Ge1 Si2 Sn1 (Fmm2, orthorhombic), -0.5% uniaxial strain along [010] by GFN1-xTB (tight binding) => cell volume per atom 25.9 Å³ per atom
In2 N1 P1 (P4̄m2, tetragonal) by DFT-PBEsol => cell volume per atom 20.0 Å³ per atom
hcp Ag (P6₃/mmc, hexagonal), +3% uniaxial strain along [1-100] by CHGNet 0.3.0 (machine-learned potential) => cell volume per atom 18.1 Å³ per atom; vs lab value: unstrained Ag (P63/mmc): volume = 17.81 Å³/atom (diffraction)
Al3 Ti1 (P4/mmm, tetragonal) by DFT-PBE => cell volume per atom 16.5 Å³ per atom
CaPd2Si2 (I4/mmm) by DFT (r2SCAN) => cell volume per atom 17.4 Å³ per atom
Al5 Nb1 Ti1 W1 (P4/mmm, tetragonal) by DFT-PBEsol => cell volume per atom 15.6 Å³ per atom
cubic CdF₂ by DFT (LDA) => cell volume per atom 12.4 Å³ per atom; vs lab value: volume = 13.03 Å³/atom (diffraction)
B2 MgAg (Pm-3m) by DFT-PBE => cell volume per atom 18.5 Å³ per atom; vs lab value: volume = 16.85 Å³/atom (diffraction)
cubic Laves phase LaMg₂ by PET-OMat-S (machine-learned potential) => cell volume per atom 28.2 Å³ per atom; vs lab value: volume = 28.27 Å³/atom (diffraction)
2H-SiGe by SevenNet-0 (machine-learned potential) => cell volume per atom 22.1 Å³ per atom
alpha-Sn (Fd3̄m, cubic), +3% biaxial strain in the (001) plane by GFN1-xTB (tight binding) => cell volume per atom 35.0 Å³ per atom; vs lab value: unstrained Sn (Fd-3m): volume = 34.19 Å³/atom (diffraction)
O2 Zr1 (P4₂/nmc, tetragonal), +2% biaxial strain in the (001) plane by rVV10 => cell volume per atom 12.0 Å³ per atom; vs lab value: unstrained O2 Zr1 (P42/nmc): volume = 11.13 Å³/atom (diffraction)
C1 Mo1 N2 Ta2 (Amm2, orthorhombic) by DFT-PBE => cell volume per atom 11.4 Å³ per atom
hcp Al by PET-OMat-S (machine-learned potential) => cell volume per atom 16.5 Å³ per atom; vs lab value: Al (Fm-3m): volume = 16.60 Å³/atom (diffraction)
Mg1 O2 Zn1 (P6̄m2, hexagonal) by PET-OMat-S (machine-learned potential) => cell volume per atom 11.6 Å³ per atom
Pt2CuAl (P3m1) by DFT (r2SCAN) => cell volume per atom 14.2 Å³ per atom
N1 Na1 Sn1 (P6₃mc, hexagonal) by PET-OMAD-S (machine-learned potential) => cell volume per atom 17.4 Å³ per atom; vs lab value: volume = 17.44 Å³/atom (220 K, diffraction)
CsCl-type RhIn by DFT (LDA) => cell volume per atom 15.9 Å³ per atom; vs lab value: volume = 16.32 Å³/atom (diffraction)
Al1 Ga1 P2 (P3m1, trigonal) by DFT (r2SCAN) => cell volume per atom 20.6 Å³ per atom
HgAl2C2 (P-3m1) by PET-OMat-S (machine-learned potential) => cell volume per atom 13.7 Å³ per atom
CsCl-type TiRu, at 1.5 GPa by PET-OMat-S (machine-learned potential) => cell volume per atom 14.5 Å³ per atom; vs lab value: TiRu (Pm-3m) at ambient pressure: volume = 14.47 Å³/atom (diffraction)
Al1 In1 O3 (R3m, rhombohedral), -0.5% biaxial strain in the (0001) plane by DFT-PBEsol => cell volume per atom 10.8 Å³ per atom
Cu3Au-type Pt₃Sn, at 6 GPa by optB88-vdW => cell volume per atom 16.7 Å³ per atom; vs lab value: Pt3Sn (Pm-3m) at ambient pressure: volume = 16.00 Å³/atom (diffraction)
Cd1 Sr1 (Pm3̄m, cubic) by DFT (r2SCAN) => cell volume per atom 33.0 Å³ per atom; vs lab value: volume = 32.07 Å³/atom (diffraction)